DFT-PBEsol run on Ti3Ag [P4/nmm], (100) surface, 8.6 Å film finished: electronic density of states near the Fermi level (within about 0.2 eV) = 1.176 states/eV per atom
DFT-PBEsol run on Mg2Cd2Hg4TeSe7 [I4mm] (remark: doubtful: the cell and its end members may not have kept one structure) finished: alloy formation enthalpy from the P4mm parent compounds MgCdHg2Te4 and MgCdHg2Se4 = 28.73 meV/atom
DFT-PBEsol run on Sr3Zn2Sn2 [Immm] finished: electronic density of states near the Fermi level (within about 0.2 eV) = 0.475 states/eV per atom, shear modulus (VRH average) = 24.08 GPa, Hill Young's modulus E_H = 59.71 GPa, isotropic Poisson ratio (VRH) = 0.240, polycrystalline longitudinal elastic wave velocity v_l = 3.752 km/s, polycrystalline shear wave velocity = 2.195 km/s
MS2 run on Nb3GaC [Cmcm] finished: electronic density of states near the Fermi level (within about 0.4 eV) = 0.433 states/eV per atom
HSE12+SOC run on TaVW4 [P4/mmm], (110) surface, 6.7-Å-thick slab finished: electronic density of states near the Fermi level (within about 0.2 eV) = 0.546 states/eV per atom
DFT-r2SCAN run on TlMnAlF6 [P312], neutral Tl interstitial, 27-atom cell finished: largest local spin magnetic moment μ_spin = 4.417 μB
r²SCAN+D3(BJ) run on ZrCl2Br2 [P2/c] finished: ΔH_f = -2.0 eV/atom
r²SCAN+SOC run on HfTiSi [P4/nmm] finished: ΔH_f = -0.8 eV/atom
DFT-HSE06 run on La2AgSi2 [P4/mbm], neutral Ag-on-Si antisite (AgSi), 30-atom simulation cell finished: electronic density of states near the Fermi level (within about 0.4 eV) = 0.476 states/eV per atom
WC run on Sr3SSe2 [P-3m1] finished: m_e* = 0.40 m₀
MGGAC run on Co3Pt2Ni3 [P-4m2], neutral Pt-on-Co antisite (PtCo) (next to 2 Co, 6 Ni and 4 Pt), 32-atom simulation cell finished: electronic density of states near the Fermi level (within about 0.4 eV) = 0.720 states/eV per atom, spin polarization around the Fermi energy = -59.98 %, total magnetic moment per cell = 34.36 μB, largest local spin magnetic moment μ_spin = 2.150 μB
vdW-DF3-opt2 run on ordered W0.5Mo0.5Te2, nanosheet finished: electron affinity χ = 4.0 eV
AM05 run on Ag4Cd2SiGeS8 [Pm] (remark: doubtful: it includes the strain energy of another functional's geometry) finished: ΔH_f = -0.4 eV/atom
PET-OMAD-S (machine-learned potential) run on Y2Zn8InGa [Immm] finished: polycrystalline shear wave velocity = 2.373 km/s, θ_D from elastic constants = 305.1 K
DFT-HSE06 run on SrScCuSSe2 [Cmcm], (110) surface, 3.7-Å-thick slab finished: VBM depth below vacuum = 5.3 eV
DFT-r2SCAN run on SrZnO2 [Pna21] finished: theoretical minimum direct band gap = 2.571 eV [lab value: SrZnO2 (Pnma): band gap 3.95 eV (nanostructure, optical absorption edge)]
MS0 run on YPd4Au3 [Pmma], Au-site Ag (AgAu) (site 2 of 3), 1/12 substitution (remark: doubtful: it includes the strain energy of another functional's geometry) finished: substitutional energy = 0.4 eV
DFT-HSE06 run on Ag2GeO3 [Cmc2_1] (remark: doubtful: it relaxed to a cell whose proportions differ from the given one's by over 8%) finished: theoretical bandgap = 1.5 eV [lab value: Ag2GeO3 (phase not stated): band gap 1.8 eV]
DFT-PBEsol run on PtIn5 [Fmmm], In-site Zn (ZnIn) (site 2 of 3), 1/20 substitution finished: length of lattice vector a = 9.891 Å, unit-cell parameter b = 9.875 Å, unit-cell parameter c = 10.96 Å, average nearest-neighbor distance at the 9-coordinate dopant site = 2.949 Å, volume change per atom = -1.521 %
DFT-r2SCAN run on Ta2Mo9 [P-1], (100) surface, 15.5-Å-thick slab finished: average nearest-neighbour interatomic distance = 2.671 Å, height difference between the highest and lowest nuclei in the film = 14.62 Å, smallest interatomic separation = 2.513 Å
DFT-HSE06 run on HfZrSn [P4/nmm] finished: theoretical bandgap = 0.0 eV
DFT-r2SCAN run on La2Zn3Ge [Pmm2], Zn-site Ag (AgZn) (next to 2 Ge and 1 Zn), 1/12 substitution finished: electronic density of states near the Fermi level (within about 0.4 eV) = 0.744 states/eV per atom
DFT-PBEsol run on Cs2Ga2As2O, film, in (110) orientation,, ≈8-Å-thick layer with the outermost Cs substituted by Tl, indices in the ordered crystal's lattice basis finished: average nearest-neighbour interatomic distance = 2.357 Å, thickness between the outermost atoms = 6.160 Å, d_NN between a substituted site and the rest of the film = 2.894 Å
DFT (LDA) run on W2SeTe3, sheet (remark: doubtful) finished: electron affinity χ = 3.7 eV